Computed values

Compound  Symmetry  System  Functional  Remark  Result  experiment
LaCu6As2  #123  lattice parameters set to SrCu6As2 values  mBEEF  -  DOS within ~0.2 eV of EF 0.329 states/eV per atom  -
HfV4C5  R-3m  -  r²SCAN  -  D_calc 7.647 g/cm³; nearest-neighbor distance averaged over all atoms 2.105 Å; unit cell dimension a 3.013 Å; c-axis length 36.66 Å; average V-site bond length (6 nearest neighbors) 2.100 Å  -
AgScF4  #123  -  RS-DDH  -  calculated band gap Eg 6.07 eV  -
MgZn5S3Te3  #156  +1.5% strain along the [11-20] axis, no transverse cell relaxation  GGA-PBEsol  -  nearest-neighbor distance averaged over all atoms 2.461 Å; min. Zn–1NN distance 2.318 Å; maximum distance from Zn to its first-shell neighbors 2.643 Å  -
Pb4SnS3Se2  #139  -2% uniaxial strain parallel to [110]  N12  -  atomic volume 26.5 A^3/atom  -
LaAu2Sn  #166  -  GGA-PBEsol  -  DOS within ~0.4 eV of EF 0.408 states/eV per atom  -
Cs2NiTeO6  #164  at 16 GPa  DD-RSH-CAM  -  calculated min. direct gap 4.891 eV  -
NaCuSe  Cmme  -  GGA-PBEsol  -  speed of sound (shear waves, polycrystal) 1.297 km s⁻¹; Debye characteristic temperature from elastic data 150.4 K  -
AgNaAl2Te4  #82  -  PET-OMat-S (machine-learned potential)  -  GH 8.62 GPa; Young's modulus E in the Hill approximation 23.78 GPa; C11 45.60 GPa; C12 27.51 GPa; C13 28.90 GPa; C33 35.07 GPa  -
NaFeF6  R-3  -  vdW-DF-cx  doubtful  conduction-band effective mass 5.55 m₀  -
KInS2  Pna21  -  GAM  -  calculated band gap Eg 2.34 eV  -
ScCu5  #216  -  r2SCAN-L  -  atomic volume 13.5 A^3/atom  -
CoIrNi2Si4  #25  -  GGA-PBEsol  -  magnetic moment 0.03 μB per atom  -
rock-salt YN  Fm-3m  -1.6% biaxial strain in the (110) plane  HSE06  -  calculated min. direct gap 1.407 eV; elastic strain energy 9.603 meV atom⁻¹; half-trace of the in-plane stress tensor (compression negative) -6.627 GPa  unstrained YN (Fm-3m): smallest direct gap = 1.45 eV (powder, optical absorption edge)
Hf2MnCo3  #194  -  LDA  not the ground state  magnetic moment 0.00 μB per atom  -
TiVS4  #164  -  r2SCAN+D3(BJ)-ATM  -  DOS within ~0.2 eV of EF 0.223 states/eV per atom; spin polarization near EF 69.53 %; maximum spin magnetic moment on a single atom 1.092 Bohr magnetons; orbital moment of the most magnetic element -0.013 Bohr magnetons  -
C2H7N3O2  P-1  -  HSE06+BSE  -  binding energy of the lowest Q = 0 exciton 3.261 eV; excitation energy of the lowest-lying bright excitonic state 4.340 eV  -
Al2TaNbO8  #30  at 12 GPa  GGA-PBEsol  -  atomic volume 9.6 A^3/atom  -
FeIr2Al4  #123  -  BLYP  -  DOS within ~0.4 eV of EF 0.348 states/eV per atom  -
Mn2Ir5Rh5  Pmmm  -  MACE-MPA-0 (machine-learned potential)  -  atomic volume 14.1 A^3/atom  -
Ta3W2Mo3  Immm  +2.4% uniaxial strain along [010]  MACE-MPA-0 (machine-learned potential)  -  elastic strain energy 7.687 meV atom⁻¹; uniaxial stress σ (positive in tension) 6.173 GPa  -
Heusler MnNi2Sb  #225  -  PET-OMat-S (machine-learned potential)  -  frequency of the lowest Γ-point optical mode (negative values denote imaginary frequencies) 124.3 1/cm  -
C6H2Cl2O4  P21/c  +1% biaxial strain in the (001) plane  HSE06+D3  -  calculated min. direct gap 2.059 eV; elastic strain energy 0.124 meV atom⁻¹; half-trace of the in-plane stress tensor (compression negative) 0.088 GPa  -
La3Cu3Bi4  I-43d  -  GGA-PBEsol  -  atomic volume 24.6 A^3/atom  -